{"formula": "titanium orthosilicate", "sg": "P2, No. 3", "case": "under biaxial strain of +3.6% in the (001) plane, other dimensions fixed", "xc": "r2SCANh", "calculated direct gap Eg,dir [eV]": 4.798}
{"formula": "WMoSe4", "sg": "P-6m2", "case": "+2.4% biaxial strain in the (0001) plane", "xc": "DFT-LDA", "cell volume per atom [Å³ per atom]": 20.1}
{"formula": "MoMn3O8", "sg": "P2/m, No. 10", "case": "(001) biaxial strain, ε = +1%", "xc": "SevenNet-l3i5 (machine-learned potential)", "E_strain [meV/atom]": 1.157, "half-trace of the in-plane stress tensor (compression negative) [GPa]": 1.801}
{"formula": "LiFeNbO4", "sg": "Imma", "case": "no spin", "xc": "DFT-LDA", "remark": "doubtful: it includes the strain energy of another functional's geometry", "total energy with respect to the ferromagnetically initialised solution [meV per Fe atom]": 7.55}
{"formula": "tetragonal zirconium oxysulfide", "sg": "P4/nmm, No. 129", "case": "(001) biaxial strain, ε = +0.75%", "xc": "DFT (PBE)", "cell volume per atom [Å³ per atom]": 14.0, "experiment": "unstrained ZrOS (P213): volume 15.40 Å³/atom (diffraction)"}
{"formula": "Heusler VNi2Sn", "xc": "SevenNet-0 (machine-learned potential)", "elastic modulus C11 [GPa]": 91.59, "elastic modulus C12 [GPa]": 136.1, "elastic modulus C44 [GPa]": -21.30}
{"formula": "ordered Sc0.75Al0.25N", "sg": "R-3m, No. 166", "case": "(10-10) biaxial strain, ε = -0.75%", "xc": "PET-MAD-S 1.6+D3(BJ) (machine-learned potential)", "E_strain [meV/atom]": 1.897, "half-trace of the in-plane stress tensor (compression negative) [GPa]": -3.955}
{"formula": "lead hafnate", "sg": "I4/m, No. 87", "xc": "DFT (PBEsol)", "cell volume per atom [Å³ per atom]": 16.6, "experiment": "PbHfO3 (Pbam): volume 14.12 Å³/atom (diffraction)"}
{"formula": "3R-molybdenum disulfide", "xc": "DFT-LDA", "lowest zone-centre optic mode frequency (negative when imaginary) [cm^-1]": 292.4}
{"formula": "PrAlSn", "sg": "I41md, No. 109", "case": "(001) biaxial strain, ε = +3%", "xc": "rSCAN", "net magnetization [μB per atom]": 0.83}
{"formula": "Ag3BiS3", "sg": "R3c, No. 161", "xc": "DFT-LDA", "calculated Eg [eV]": 0.72}
{"formula": "ZrPtSi", "sg": "F-43m", "xc": "DFT (PBEsol)", "cell volume per atom [Å³ per atom]": 18.6, "experiment": "ZrPtSi (Pnma): volume 16.17 Å³/atom (295 K, diffraction)"}